{"compound": "LiLa₂FeO₆", "space_group": "R3̄", "system": "-1.2% biaxial strain in the (0001) plane", "method": "DFT-r2SCAN", "largest single-site spin moment (m_max) [μ_B]": 2.529, "energy relative to the unstrained structure [meV/atom]": 2.822, "direction-averaged in-plane stress σip (positive for tension) [GPa]": -2.994}
{"compound": "Be₂CoO₃F", "space_group": "R3̄c", "method": "PBE+U", "largest single-site spin moment (m_max) [μ_B]": 3.000}
{"compound": "sodium manganese dioxide (NaMnO₂)", "space_group": "P1̄", "system": "-1.2% biaxial strain in the (001) plane", "method": "DFT-PBEsol", "largest single-site spin moment (m_max) [μ_B]": 3.021, "energy relative to the unstrained structure [meV/atom]": 2.486, "direction-averaged in-plane stress σip (positive for tension) [GPa]": -3.010, "lab value": "unstrained NaMnO2 (P-1): ordered moment = 2.92 μB (for Mn, neutron powder diffraction)"}
{"compound": "FeGeSi", "space_group": "Ima2", "system": "spins alternating (100) planes", "method": "DFT-PBEsol", "largest single-site spin moment (m_max) [μ_B]": 0.000, "energy difference E − E(FM start) [meV per Fe atom]": 72.22}
{"compound": "MgVPI", "space_group": "P4/mmm", "method": "DFT-PBE", "largest single-site spin moment (m_max) [μ_B]": 2.556}
{"compound": "ordered CsCuCl₁.₅Br₁.₅", "space_group": "Cm", "system": "+1.6% uniaxial strain along [010]", "method": "DFT (LDA)", "largest single-site spin moment (m_max) [μ_B]": 0.000}
{"compound": "Ta₇Co₆B₈", "space_group": "P6/m", "method": "DFT-PBE", "largest single-site spin moment (m_max) [μ_B]": 0.260}
{"compound": "Rb₃Fe₂ZnF₉", "space_group": "P6₃/mmc", "method": "PBE+U", "largest single-site spin moment (m_max) [μ_B]": 3.780}
{"compound": "AgCo₇O₈", "space_group": "R3̄m", "method": "DFT-PBE", "largest single-site spin moment (m_max) [μ_B]": 2.445}
{"compound": "BaMnSb2", "space_group": "I4/mmm", "method": "WC", "largest single-site spin moment (m_max) [μ_B]": 3.884, "lab value": "ordered moment = 3.95 μB (for Mn, at 4 K, by neutron diffraction, on a single crystal)"}
{"compound": "LiGaVO₄", "space_group": "C2/c", "method": "PBE+U", "largest single-site spin moment (m_max) [μ_B]": 1.010}
{"compound": "CdCoO₂", "space_group": "Pbam", "method": "DFT-r2SCAN", "largest single-site spin moment (m_max) [μ_B]": 2.550}
{"compound": "RbFe2F7", "space_group": "Cmmm", "method": "PBE+U", "largest single-site spin moment (m_max) [μ_B]": 4.410}
{"compound": "Sr3CoTaO7", "space_group": "Aea2", "method": "PBE+U", "largest single-site spin moment (m_max) [μ_B]": 2.940}
{"compound": "TiV₂NbS₈", "space_group": "Pm", "method": "DFT-r2SCAN", "largest single-site spin moment (m_max) [μ_B]": 1.355}
{"compound": "FeCoF₄", "space_group": "Cmmm", "system": "-1.6% uniaxial strain along [010]", "method": "DFT-PBE", "largest single-site spin moment (m_max) [μ_B]": 3.623}
{"compound": "Bi₂FeAlO₆", "space_group": "R3", "system": "+2.25% uniaxial strain along [0001]", "method": "DFT-PBEsol", "remark": "not the ground state", "largest single-site spin moment (m_max) [μ_B]": 3.949, "energy relative to the unstrained structure [meV/atom]": 2.514, "axial stress under uniaxial loading (tensile positive) [GPa]": 3.377}
{"compound": "Rb2LiFeF6", "space_group": "P-3m1", "method": "HSEsol", "largest single-site spin moment (m_max) [μ_B]": 4.309}
{"compound": "K₂NiInF₇", "space_group": "Ima2", "method": "PBE+U", "largest single-site spin moment (m_max) [μ_B]": 1.840}
{"compound": "Sr₂CoWS₆", "space_group": "Fm3̄m", "method": "vdW-DF2", "largest single-site spin moment (m_max) [μ_B]": 1.359}
{"compound": "MgNiO₂", "space_group": "R3̄m", "system": "-1.2% biaxial strain in the (0001) plane", "method": "PW91", "largest single-site spin moment (m_max) [μ_B]": 1.548}
{"compound": "Cd₂MnO₄", "space_group": "Fmmm", "system": "at 2.5 GPa", "method": "DFT (LDA)", "largest single-site spin moment (m_max) [μ_B]": 2.582}
{"compound": "Ti₃VO₈", "space_group": "P4̄m2", "system": "+3% uniaxial strain along [001]", "method": "DFT-PBE", "largest single-site spin moment (m_max) [μ_B]": 0.979, "energy relative to the unstrained structure [meV/atom]": 3.094, "axial stress under uniaxial loading (tensile positive) [GPa]": 2.764}
{"compound": "Hf₂ZrVS₈", "space_group": "P3̄m1", "method": "PBE+D3(BJ)", "largest single-site spin moment (m_max) [μ_B]": 1.069}
{"compound": "VBrCl", "space_group": "Cm", "system": "at 2 GPa", "method": "DFT (LDA)", "largest single-site spin moment (m_max) [μ_B]": 2.295}
{"compound": "MgVPCl", "space_group": "P4/mmm", "system": "-2.25% biaxial strain in the (001) plane, other dimensions held", "method": "DFT-PBEsol", "largest single-site spin moment (m_max) [μ_B]": 2.453}
{"compound": "Ni4MnC2P", "space_group": "I4/mcm", "method": "DFT-PBE", "largest single-site spin moment (m_max) [μ_B]": 2.500}
{"compound": "rutile iron(II) fluoride", "space_group": "P4₂/mnm", "system": "+2% biaxial strain in the (001) plane", "method": "DFT-PBE", "remark": "doubtful: it relaxed to a cell whose proportions differ from the given one's by over 8%", "largest single-site spin moment (m_max) [μ_B]": 3.512, "energy relative to the unstrained structure [meV/atom]": 3.377, "direction-averaged in-plane stress σip (positive for tension) [GPa]": 2.139, "lab value": "unstrained FeF2 (P42/mnm): ordered moment = 4 μB (for Fe, 23 K)"}
{"compound": "Li₂NiMn₃O₈", "space_group": "R3̄m", "system": "+1% biaxial strain in the (0001) plane", "method": "DFT-r2SCAN", "remark": "not the ground state", "largest single-site spin moment (m_max) [μ_B]": 2.591, "lab value": "LiNi0.5Mn1.5O4 (P4332): ordered moment = 2.8 μB (for Mn, at 5 K, by neutron diffraction, on a powder)"}
{"compound": "ScBi2FeO6", "space_group": "R3", "method": "mBJ", "largest single-site spin moment (m_max) [μ_B]": 4.118}
{"compound": "ordered TiCl₁.₅I₁.₅", "space_group": "Amm2", "system": "-1% uniaxial strain along [100]", "method": "PBE+D3(BJ)", "largest single-site spin moment (m_max) [μ_B]": 0.138, "energy relative to the unstrained structure [meV/atom]": 0.623, "axial stress under uniaxial loading (tensile positive) [GPa]": -0.617}
{"compound": "CaEuTi₂O₆", "space_group": "I4̄2m", "method": "DFT-HSE06", "largest single-site spin moment (m_max) [μ_B]": 6.650}